DFT results

With PBE, we obtain for the (110) face of Nb-Mo compound NbMo (space group I4_1/amd) (9.0 Å film) (remark: doubtful: it includes the strain energy of another functional's geometry) a surface energy of 2.59 J/m².
Calculations on O(i)⁰ in C15 CaAl2 (24-atom cell, Al-rich) with PBEsol yield a formation energy of -3.89 eV.
With HSE06, we obtain for ordered Sn0.5Ge0.5Se (space group P4/mmm) (remark: doubtful: the step to a band edge, which was taken from another method's bands, may not hold here) a computed band gap of 0.00 eV.
Calculations on fcc calcium (space group Fm-3m) with SCAN yield a computed band gap of 0.00 eV. Measurements on it find a band gap of 0 eV (fcc, a metal, no gap).
With PET-OMat-S (machine-learned potential), we obtain for the (0001) face of Au-Cu compound Au2Cu (space group P-3m1) (6.6 Å film) a surface energy of 0.64 J/m².
With revTPSS, we obtain for rock-salt cadmium(II) oxide a density of states within about 0.4 eV of the Fermi level of 0.047 states/eV per atom.
Calculations on Vac(Ti)⁰ in titanium trialuminide (space group C2/m) (24-atom cell, Ti-rich) with PBE (remark: doubtful: it includes the strain energy of another functional's geometry) yield a formation energy of 2.02 eV.
Calculations on MgZn2O3 (space group Immm) with mBJ yield a computed widest gap near the Fermi level of 3.650 eV and a computed gap between filled and empty levels of 3.650 eV. As measured, MgZn2O3 (alloy, P63mc) has a band gap of 3.99 eV (film, optical transmission).
With PBEsol, we obtain for NiAgIn (space group P3m1) a computed band gap of 0.00 eV.
With HSE06, we obtain for a freestanding sheet of BiSbSe3 (space group R3m) (3 layers) a computed band gap of 0.54 eV.
Calculations on the Hf-Zr-Al compound Hf4Zr3Al (space group P-6m2) with PBEsol yield a computed band gap of 0.00 eV.
Calculations on Vac(Bi)⁰ (8-fold site) in Sr-Ru-Bi compound SrRuBi2 (space group C2/m) (32-atom cell) with r²SCAN (remark: doubtful) yield a density of states within about 0.4 eV of the Fermi level of 0.428 states/eV per atom.
With MACE-MPA-0 (machine-learned potential), we obtain for the (010) face of manganese iron boride (MnFeB2) (space group Pmc2_1) (4.0 Å film) a surface energy of 2.64 J/m².
Calculations on SnGeS2Se2 (space group Pm) with LDA (remark: doubtful: the gap is so narrow that the bands may be inverted) yield a hole mass (harmonic mean over directions) of 0.522 m_e.
Calculations on Vac(In)⁰ (next to 1 As and 3 P) in ordered InP0.75As0.25 (space group Amm2) (32-atom cell) with r²SCAN+rVV10 (remark: doubtful: the moment doesn't fit the electron count, so bands are partly filled on this k-mesh) yield a computed widest gap near the Fermi level of 0.606 eV and a computed gap between filled and empty levels of 0.000 eV.
With r²SCAN, we obtain for Mo(W) in ditungsten boride (space group I4/mcm) (1 in 16) a lattice constant a of 5.562 Å, a lattice constant c of 4.755 Å, a mean distance from the doped site to its 15 nearest neighbours of 2.761 Å and a change in volume per atom of -0.052 %.
With PBE, we obtain for anatase HfO2 (space group I41/amd) a computed widest gap near the Fermi level of 4.440 eV and a computed gap between filled and empty levels of 4.440 eV. When HfO2 (P21/c) is measured, the band gap is 5.9 eV.
Calculations on ordered Hg0.5Zn0.5Se (space group P6_3mc) with PET-OMAD-S (machine-learned potential) yield a formation energy of -0.41 eV per atom.
Calculations on boron nitride (space group P-6m2) with rVV10 yield a volume of 9.1 Å³ per atom. Measurements on BN (F-43m) find a volume of 5.91 Å³/atom (diffraction).
With PBEsol, we obtain for Si(Sn) in silver lead tin selenide (Ag2PbSnSe4) (space group I-4) (1 in 4) a substitution energy of -0.22 eV.
Calculations on the (010) face of tantalum vanadium oxide (TaVO5) (space group P2_1/m) (7.4 Å film) with HSE06 yield a computed smallest direct gap of 3.189 eV.
Calculations on Ta3Ge5Si(001) (space group C2) (20.3 Å film) with PBE yield a density of states within about 0.2 eV of the Fermi level of 0.478 states/eV per atom.
With SCAN, we obtain for Vac(O)⁰ (site 1 of 4) in ordered Ge0.75Si0.25O2 (space group C2) (24-atom cell, from the pure elements) (remark: doubtful: it includes the strain energy of another functional's geometry) a formation energy of 3.29 eV.
Calculations on calcium cadmium arsenide (CaCd2As2) (space group P-3m1) with PBE yield a volume of 24.8 Å³ per atom. In the lab, CaCd2As2 (P-3m1) shows a volume of 23.99 Å³/atom (diffraction).